1. Al5InB2N8 (space group P3m1): PET-OMat-S (machine-learned potential) volume 10.1 Å3/atom
2. tetragonal CsO2 (space group I4/mmm): DFT-PBEsol volume 22.3 Å3/atom; vs observed: volume 24.55 Å³/atom (diffraction)
3. Ca2BaNP (space group P4/mmm), at 1.5 GPa: DFT-r2SCAN volume 24.0 Å3/atom
4. Zr4Mg5 (space group I4/mmm), +2% biaxial strain in the (110) plane: DFT-PBEsol volume 22.6 Å3/atom
5. AgTlS2 (space group R-3m): PET-OMat-S (machine-learned potential) volume 21.1 Å3/atom
6. Zn3Ca2S3Te2 (space group R3m): DFT-HSE06 volume 28.2 Å3/atom
7. FeUS3 (space group Cmcm): DFT-PBEsol volume 15.8 Å3/atom
8. In2AlMnCa (space group P4/mmm): PET-OMat-S (machine-learned potential) (remark: not the ground state) volume 23.5 Å3/atom
9. MgZn2HgSe4 (space group Aem2): DFT-HSE06 volume 25.4 Å3/atom
10. Au4Ti (space group Pnma), -0.75% biaxial strain in the (001) plane: EAM (force field) volume 17.4 Å3/atom
11. Ga4HgAs4Se (space group R3m): PET-OMAD-S+D3(BJ) (machine-learned potential) volume 23.0 Å3/atom
12. Ca2Pb3O8 (space group C2/m): SevenNet-l3i5 (machine-learned potential) volume 15.9 Å3/atom
13. AuRhTa12Sb2 (space group Pmm2): DFT-HSE06 volume 17.8 Å3/atom
14. Al4Pd5La (space group P4/mmm): r2SCAN+SOC volume 15.9 Å3/atom
15. Au8NbTi (space group P4/m): DFT-PBEsol volume 16.7 Å3/atom
16. NiPdFe (space group C2/m): DFT-r2SCAN volume 12.6 Å3/atom